Measurements on GaCo (Pm-3m) find a volume of 11.92 Å³/atom (diffraction). When B2 GaCo (Pm3̄m, No. 221) is calculated with N12-SX, the volume per atom is 11.5 Å3/atom.

When Pt₂SnS₄Se₂ (P3m1, No. 156) (under uniaxial strain of -3% in the [11̄00] direction) is calculated with HSE06+D3(BJ), the volume per atom is 19.3 Å3/atom.

We ran DFT-HSE06 on In3GaAl2Sb6 (Pmm2) and found that its volume per atom is 32.0 Å3/atom.

We ran DFT-PBEsol on ZnPt₂Rh (I4̄m2, No. 119) and found that its volume per atom is 14.2 Å3/atom.